First-principles data

According to GGA-PBE, Hf2CSi (R-3m) has a ρ of 10.55 g/cm3, a mean NN distance of 2.414 angstrom, a lattice parameter a of 3.294 angstrom, a unit cell dimension c of 19.95 angstrom and an average nearest-neighbor distance at the 3-coordinate Hf site of 2.284 angstrom.

According to PET-OMAD-S (machine-learned potential), γ-TiH (P4$_{2}$/mmc, tetragonal) (under biaxial strain of +3% in the (001) plane, other dimensions fixed) has a strain energy per atom of 11.74 meV/atom and a mean in-plane stress (negative in compression) of 6.174 GPa.

According to LDA, an isolated sheet of BiSBr has a mean NN distance of 2.807 angstrom, a vertical height h between the lowest and highest atoms of 6.390 angstrom, a lattice parameter a of 4.043 angstrom, a lattice parameter b of 5.491 angstrom and an average nearest-neighbor distance at the 6-coordinate Bi site of 2.807 angstrom.

At the GGA-PBEsol level, Ga$_{2}$Al$_{4}$As$_{3}$Sb$_{3}$ (Cm, monoclinic) (biaxial ε$_{∥}$ = +1.5%, (100) plane) shows an effective mass of electrons of 0.06 mₑ.

At the MEAM (force field) level, Mn$_{2}$FeNi$_{3}$ (Cmmm, orthorhombic) (remark: doubtful: it relaxed to a cell whose proportions differ from the given one's by over 8%) shows a frequency of the lowest Γ-point optical mode (negative values denote imaginary frequencies) of 143.3 cm⁻¹.

At the r²SCAN level, Ge$_{3}$ZrPtS$_{7}$ (I4mm, tetragonal) shows a calculated bandgap energy of 0.00 eV.

According to GGA-PBEsol, SnSi$_{5}$ (Imm2, orthorhombic) has a formation energy from the elements of 0.07 eV per atom.

At the r2SCAN+D3(BJ) level, 3R-GaSe (biaxial ε$_{∥}$ = +2.4%, (0001) plane) (remark: without LO-TO splitting) shows an ω$_{max}$(Γ) of 303 cm⁻¹. In the lab, unstrained GaSe (γ, R3m) shows a highest zone-centre phonon of 307.4 cm⁻¹ (single crystal, 298 K, A1 mode, Raman scattering).

At the MACE-MPA-0 (machine-learned potential) level, La$_{3}$Si$_{2}$N$_{3}$O$_{4}$ (Immm, orthorhombic) (biaxial ε$_{∥}$ = +2.25%, (001) plane) shows a strain energy per atom of 10.29 meV/atom and a mean in-plane stress (negative in compression) of 5.691 GPa.

At the GGA-PBEsol level, MgZn$_{5}$O$_{6}$ (Cm, monoclinic) (ε = -3% along [100], all other strain components zero) shows an orientationally averaged effective hole mass (harmonic average) of 0.588 mₑ, a strain energy per atom of 6.929 meV/atom and a tension-positive uniaxial stress of -5.943 GPa.

At the GGA-PBEsol level, alpha-NaS (ε = +3% along [11$\bar{2}$0], all other strain components zero) shows a mean NN distance of 2.514 angstrom, a minimum first-shell distance around Na of 2.851 angstrom and a maximum first-shell Na–neighbour separation r$_{max}$ of 2.963 angstrom.

According to r²SCAN, K$_{2}$Mn$_{3}$HfF$_{12}$ (R$\bar{3}$m, rhombohedral) has a max. atomic spin moment m$_{s}$ of 4.620 μB.

At the LDA level, Ni (Fm-3m) shows a density of states N(E) averaged over approximately E$_{F}$ ± 0.2 eV of 1.603 states/eV per atom, an average band velocity magnitude at E$_{F}$ of 2.949 10⁵ m/s, a DOS spin polarization near E$_{F}$ of -79.20 % and a max. atomic spin moment m$_{s}$ of 0.638 μB. As measured, it has an ordered moment of 0.62 μB (for Ni, neutron scattering).

At the PET-OMat-S (machine-learned potential) level, HgS (P63mc) shows a cell volume per atom of 27.0 Å^3/atom. Experiment gives HgS (F-43m) a volume of 25.05 Å³/atom (diffraction).

At the SCAN level, TaTiC$_{2}$ (P4/mmm, tetragonal) (ε = +2.4% along [100], all other strain components zero) shows a density of states N(E) averaged over approximately E$_{F}$ ± 0.2 eV of 0.285 states/eV per atom and an average band velocity magnitude at E$_{F}$ of 7.320 10⁵ m/s.

According to GGA-PBEsol, ordered Ba$_{0.5}$Sr$_{0.5}$HfO$_{3}$ (Imm2, orthorhombic) (at 10 GPa) (remark: without LO-TO splitting) has an ω$_{max}$(Γ) of 859 cm⁻¹.